First-principles data

| Crystal | Symmetry | System | experiment | Functional | Average volume per atom [Å3/atom] |
|---|---|---|---|---|---|
| Cs4Mg2Cd2As3P | Fmm2, no. 42 | - | - | HSE06 | 31.4 |
| K2SCl4IBr | I4, no. 79 | - | - | r2SCAN | 29.5 |
| CaCuAl | P-62m | - | - | HSE06 | 20.4 |
| P | P2/m | - | P (Cmce): volume 19.03 Å³/atom (293 K, diffraction) | optB88-vdW | 20.7 |
| TiAg3 | P6_3/mmc, no. 194 | biaxial ε∥ = +2%, (0001) plane | - | MACE-MPA-0 (machine-learned potential) | 18.0 |
| Na3InI2Cl4 | P-1, no. 2 | biaxial ε∥ = +2%, (001) plane | - | r2SCAN | 30.2 |
| Pb2AlTaO6 | Fm-3m, no. 225 | - | - | AM05 | 11.9 |
| RuNiP | P-62m, no. 189 | - | - | MACE-MPA-0 (machine-learned potential) | 11.8 |
| Ba2MgBi2 | Cmc2_1, no. 36 | - | - | PBEsol | 38.9 |
| thortveitite (scandium pyrosilicate) | C2/m, no. 12 | biaxial ε∥ = -3%, (100) plane | unstrained Sc2Si2O7 (C2/m): volume 11.47 Å³/atom (diffraction) | mBEEF | 11.3 |
| V3SnO8 | Immm, no. 71 | - | - | HSE06 | 10.2 |
| Th3P4-type trizirconium tetranitride | - | - | volume 10.94 Å³/atom (diffraction) | r2SCAN | 11.1 |